Simulation summary

Nb2AlYO8 in C2, no. 5 was studied in SevenNet-0 (machine-learned potential), where its G_VRH equals 59.46 GPa, its E_Hill equals 159.7 GPa, its highest zone-center phonon frequency of the computed cell equals 764.8 cm-1, its Voigt-Reuss-Hill Poisson ratio ν_VRH equals 0.343, its polycrystalline longitudinal sound velocity equals 6.859 km/s and its v_t (polycrystal) equals 3.355 km/s.

Na2OsRuF12 in C2 was studied in SevenNet-0 (machine-learned potential), where its G_VRH equals 6.71 GPa, its E_Hill equals 17.21 GPa, its highest zone-center phonon frequency of the computed cell equals 622.5 cm-1, its mixing energy relative to NaRuF6 and NaOsF6 in the P312 structure equals -4.170 meV/atom, its Voigt-Reuss-Hill Poisson ratio ν_VRH equals 0.284 and its polycrystalline longitudinal sound velocity equals 2.435 km/s.

Within PET-MAD-S 1.6 (machine-learned potential), Mg5STe4 in Imm2, no. 44 is found to have a G_VRH of 14.17 GPa, an E_Hill of 37.84 GPa, a highest zone-center phonon frequency of the computed cell of 339.9 cm-1, a Voigt-Reuss-Hill Poisson ratio ν_VRH of 0.335, a polycrystalline longitudinal sound velocity of 4.020 km/s and a v_t (polycrystal) of 2.001 km/s.

Within PET-OMAD-S (machine-learned potential), GaPd3Ba3Si2Ge6 in Fmm2, no. 42 is found to have a G_VRH of 38.77 GPa, an E_Hill of 98.95 GPa, a highest zone-center phonon frequency of the computed cell of 279.5 cm-1, a mixing energy relative to BaPdSiGe2 and BaPdGaGe2 in the I4mm structure of -1.439 meV/atom, a Voigt-Reuss-Hill Poisson ratio ν_VRH of 0.276 and a polycrystalline longitudinal sound velocity of 4.266 km/s.

Within PET-OMat-S (machine-learned potential), Ru2Co3Ni2 in R3m is found to have a G_VRH of 109.5 GPa, an E_Hill of 276.9 GPa, a C11 of 383.6 GPa, a C12 of 138.7 GPa, a C13 of 90.60 GPa and a C33 of 365.3 GPa.

Ga4B2As3Sb3 in P3m1, no. 156 was studied in SG4, where its G_VRH equals 30.19 GPa, its E_Hill equals 78.69 GPa, its C11 equals 95.40 GPa, its C12 equals 46.68 GPa and its C13 equals 43.93 GPa.

Within PET-OMAD-S+D3(BJ) (machine-learned potential), BaHBr2 in Pm is found to have a G_VRH of 7.22 GPa, an E_Hill of 19.57 GPa, a Voigt-Reuss-Hill Poisson ratio ν_VRH of 0.355, a polycrystalline longitudinal sound velocity of 2.671 km/s, a v_t (polycrystal) of 1.268 km/s and an elastic-constant Debye temperature T_D of 140.6 K.

TiTa2C2 in C2/c was studied in PET-OMAD-S (machine-learned potential), where its G_VRH equals 120.9 GPa, its E_Hill equals 306.9 GPa, its Voigt-Reuss-Hill Poisson ratio ν_VRH equals 0.269, its polycrystalline longitudinal sound velocity equals 5.753 km/s, its v_t (polycrystal) equals 3.233 km/s and its elastic-constant Debye temperature T_D equals 462.0 K.

Si6CSn5 in C2, no. 5 was studied in SevenNet-0 (machine-learned potential), where its G_VRH equals 21.98 GPa, its E_Hill equals 59.05 GPa, its highest zone-center phonon frequency of the computed cell equals 544.2 cm-1, its Voigt-Reuss-Hill Poisson ratio ν_VRH equals 0.344, its polycrystalline longitudinal sound velocity equals 4.504 km/s and its v_t (polycrystal) equals 2.199 km/s.

Within PET-OMat-S (machine-learned potential), YKTe4 in P4/nbm, no. 125 is found to have a G_VRH of 14.83 GPa, an E_Hill of 37.28 GPa, a C11 of 56.35 GPa, a C12 of 32.46 GPa, a C13 of 10.29 GPa and a C33 of 31.49 GPa.

Within PET-OMat-S (machine-learned potential), Zn4Cu2Mg in I4/mmm, no. 139 is found to have a G_VRH of 26.93 GPa, an E_Hill of 73.35 GPa, a C11 of 120.4 GPa, a C12 of 91.61 GPa, a C13 of 49.66 GPa and a C33 of 173.2 GPa.

Within PET-OMat-S (machine-learned potential), RhPd8 in I4/mmm is found to have a G_VRH of 48.80 GPa, an E_Hill of 132.8 GPa, a C11 of 243.2 GPa, a C12 of 92.94 GPa, a C13 of 141.3 GPa and a C33 of 193.2 GPa.

FeCuMnGe3 in Imma, no. 74 was studied in PET-OMat-S (machine-learned potential), where its G_VRH equals 67.55 GPa, its E_Hill equals 170.1 GPa, its highest zone-center phonon frequency of the computed cell equals 330.2 cm-1, its mixing energy relative to Mn2FeGe3 and Cu2FeGe3 in the Cmmm structure equals 10.61 meV/atom, its Voigt-Reuss-Hill Poisson ratio ν_VRH equals 0.259 and its polycrystalline longitudinal sound velocity equals 5.349 km/s.

Zn3Zr2 in P4/mbm, no. 127 was studied in MACE-MPA-0 (machine-learned potential) (remark: doubtful: the cell is unstable against strain in DFT), where its G_VRH equals 42.86 GPa, its E_Hill equals 111.6 GPa, its C11 equals 122.4 GPa, its C12 equals 72.20 GPa, its C13 equals 78.04 GPa and its C33 equals 146.4 GPa.

Within SevenNet-0 (machine-learned potential), Y4ScGa3C4O4 in Pm is found to have a G_VRH of 62.08 GPa, an E_Hill of 158.8 GPa, a highest zone-center phonon frequency of the computed cell of 608.0 cm-1, a mixing energy relative to YScCO and YGaCO in the R-3m structure of 8.108 meV/atom, a Voigt-Reuss-Hill Poisson ratio ν_VRH of 0.279 and a polycrystalline longitudinal sound velocity of 6.207 km/s.

GaInF6 in R-3, no. 148 was studied in PBEsol, where its G_VRH equals 30.24 GPa, its E_Hill equals 65.25 GPa, its C11 equals 56.95 GPa, its C12 equals -13.99 GPa and its C13 equals 24.89 GPa.

Zn4Ni2ScY5 in C2/m, no. 12 was studied in MACE-MPA-0 (machine-learned potential), where its G_VRH equals 31.92 GPa, its E_Hill equals 82.26 GPa, its highest zone-center phonon frequency of the computed cell equals 170.4 cm-1, its Voigt-Reuss-Hill Poisson ratio ν_VRH equals 0.289, its polycrystalline longitudinal sound velocity equals 4.333 km/s and its v_t (polycrystal) equals 2.362 km/s.

Ag3Rb2KO6 in P2/m, no. 10 was studied in SevenNet-l3i5 (machine-learned potential), where its G_VRH equals 16.30 GPa, its E_Hill equals 42.84 GPa, its highest zone-center phonon frequency of the computed cell equals 515.5 cm-1, its mixing energy relative to RbAgO2 and KAgO2 in the Pmmm structure equals 1.380 meV/atom, its Voigt-Reuss-Hill Poisson ratio ν_VRH equals 0.314 and its polycrystalline longitudinal sound velocity equals 3.548 km/s.

Within EAM (force field), Ni3Co in R-3m, no. 166 is found to have a G_VRH of 79.71 GPa, an E_Hill of 208.4 GPa, a C11 of 238.6 GPa, a C12 of 151.0 GPa, a C44 of 119.0 GPa and a Voigt-Reuss-Hill Poisson ratio ν_VRH of 0.307.

Within SOGGA, LaYbSe3 in Cmcm is found to have a G_VRH of 33.05 GPa, an E_Hill of 85.85 GPa, a Voigt-Reuss-Hill Poisson ratio ν_VRH of 0.299, a polycrystalline longitudinal sound velocity of 4.017 km/s, a v_t (polycrystal) of 2.152 km/s and an elastic-constant Debye temperature T_D of 243.0 K.

Within EAM (force field), NiFe2 in Pnma, no. 62 (remark: doubtful: it relaxed to a cell whose proportions differ from the given one's by over 8%) is found to have a G_VRH of 103.4 GPa, an E_Hill of 267.0 GPa, a Voigt-Reuss-Hill Poisson ratio ν_VRH of 0.291, a polycrystalline longitudinal sound velocity of 6.398 km/s, a v_t (polycrystal) of 3.474 km/s and an elastic-constant Debye temperature T_D of 518.8 K. As measured, NiFe2 (alloy, Fm-3m) has a Debye temperature of 372.7 K (from elastic constants, from ultrasonic elastic constants at 298 K).

Within MACE-MPA-0 (machine-learned potential), SrS6 in C2/c, no. 15 is found to have a G_VRH of 5.29 GPa, an E_Hill of 13.94 GPa, a highest zone-center phonon frequency of the computed cell of 417.9 cm-1, a Voigt-Reuss-Hill Poisson ratio ν_VRH of 0.318, a polycrystalline longitudinal sound velocity of 2.873 km/s and a v_t (polycrystal) of 1.485 km/s.

Within SevenNet-0 (machine-learned potential), ZrIrSi in Pnma is found to have a G_VRH of 46.80 GPa, an E_Hill of 129.4 GPa, a Voigt-Reuss-Hill Poisson ratio ν_VRH of 0.382, a polycrystalline longitudinal sound velocity of 4.819 km/s, a v_t (polycrystal) of 2.103 km/s and an elastic-constant Debye temperature T_D of 278.9 K.

Ni12Co2TiZr in I4/mmm, no. 139 was studied in PET-OMat-S (machine-learned potential), where its G_VRH equals 78.83 GPa, its E_Hill equals 207.0 GPa, its highest zone-center phonon frequency of the computed cell equals 268.6 cm-1, its Voigt-Reuss-Hill Poisson ratio ν_VRH equals 0.313, its polycrystalline longitudinal sound velocity equals 5.813 km/s and its v_t (polycrystal) equals 3.032 km/s.

Within r2SCAN, Ga4B2N4AsP in Cm is found to have a G_VRH of 113.0 GPa, an E_Hill of 278.3 GPa, a mixing energy relative to Ga2BN2P and Ga2BN2As in the Imm2 structure of 1.629 meV/atom, a Voigt-Reuss-Hill Poisson ratio ν_VRH of 0.231, a H_V (empirical estimate) of 17.06 GPa and a polycrystalline longitudinal sound velocity of 7.746 km/s.

BiSr2KO5 in Immm, no. 71 was studied in PBEsol, where its G_VRH equals 40.05 GPa, its E_Hill equals 103.8 GPa, its Voigt-Reuss-Hill Poisson ratio ν_VRH equals 0.296, its polycrystalline longitudinal sound velocity equals 5.007 km/s, its v_t (polycrystal) equals 2.694 km/s and its elastic-constant Debye temperature T_D equals 349.4 K.

Within PBEsol, HgGe2S2 in R-3m, no. 166 is found to have a G_VRH of 13.02 GPa, an E_Hill of 33.46 GPa, a C11 of 90.00 GPa, a C12 of 29.42 GPa, a C13 of 8.45 GPa and a C33 of 21.97 GPa.

BaSnNb2O8 in C2/m was studied in MACE-MPA-0 (machine-learned potential), where its G_VRH equals 25.12 GPa, its E_Hill equals 64.07 GPa, its Voigt-Reuss-Hill Poisson ratio ν_VRH equals 0.275, its polycrystalline longitudinal sound velocity equals 4.313 km/s, its v_t (polycrystal) equals 2.403 km/s and its elastic-constant Debye temperature T_D equals 303.3 K.

Within SevenNet-l3i5 (machine-learned potential), SrRuO3 in P63/mmc is found to have a G_VRH of 34.97 GPa, an E_Hill of 95.84 GPa, a C11 of 176.2 GPa, a C12 of 98.44 GPa, a C13 of 87.89 GPa and a C33 of 208.2 GPa. Experiment gives SrRuO3 (Pnma) a shear modulus of 60.1 GPa (sound velocities) and a Young's modulus of 161 GPa (sound velocities).

AgSrBaSbO6 in I-4, no. 82 was studied in HSE06, where its G_VRH equals 34.26 GPa, its E_Hill equals 93.70 GPa, its Voigt-Reuss-Hill Poisson ratio ν_VRH equals 0.367, its polycrystalline longitudinal sound velocity equals 4.993 km/s, its v_t (polycrystal) equals 2.285 km/s and its elastic-constant Debye temperature T_D equals 318.6 K.

Nb2WGe2 in P4/mbm was studied in MACE-MPA-0 (machine-learned potential), where its G_VRH equals 91.55 GPa, its E_Hill equals 239.0 GPa, its C11 equals 317.4 GPa, its C12 equals 157.1 GPa, its C13 equals 158.8 GPa and its C33 equals 264.1 GPa.

Within EAM (force field), Mo8Ta3 in C2/m, no. 12 is found to have a G_VRH of 105.9 GPa, an E_Hill of 277.6 GPa, a Voigt-Reuss-Hill Poisson ratio ν_VRH of 0.311, a polycrystalline longitudinal sound velocity of 5.617 km/s, a v_t (polycrystal) of 2.943 km/s and an elastic-constant Debye temperature T_D of 387.5 K.